Computed values

tetragonal ordered Ga₀.₅Al₀.₅P (space group P4̄m2, tetragonal)
functional: DFT-PBE
remark: without LO-TO splitting
highest optical phonon frequency at Γ: 423 cm-1

MgI2, sheet, +0.8% uniaxial strain in its plane, at right angles to a shortest lattice vector
functional: HSE06@PBE
E_vac − E_CBM: 2.4 eV

tetragonal CMg₂Na₂S (space group P4mm, tetragonal)
functional: DFT-PBEsol
directionally averaged hole effective mass (harmonic mean): 0.951 m_e

rhombohedral BiPd₅Sn (space group R3m, rhombohedral)
functional: DFT-PBEsol
remark: doubtful: it includes the strain energy of another functional's geometry
formation energy: -0.2 eV per atom

Ba2Hf2N3F3 (space group P-4m2)
functional: PET-MAD-S 1.6+D3(BJ) (machine-learned potential)
bulk modulus B: 129 GPa

orthorhombic cesium metaniobate (space group Amm2, orthorhombic)
functional: MACE-MPA-0 (machine-learned potential)
mean atomic volume: 20 Å³ per atom
expt.: CsNbO3 (P21/c): volume 18.67 Å³/atom (diffraction)

monoclinic GeHfO₈SiSn (space group P2, monoclinic)
functional: DFT-PBEsol
mean atomic volume: 10 Å³ per atom

trigonal S₂Se₂VZr (space group P3̄m1, trigonal), +3% (0001) biaxial strain
functional: PBE+D3(BJ)
cell length a: 3.595 Å
c: 11.19 Å
density ρ: 4.830 g/cm³
average nearest-neighbor distance: 2.548 Å
shortest center-to-vertex distance in the V coordination polyhedron: 2.434 Å
longest V bond length in the first coordination shell: 2.434 Å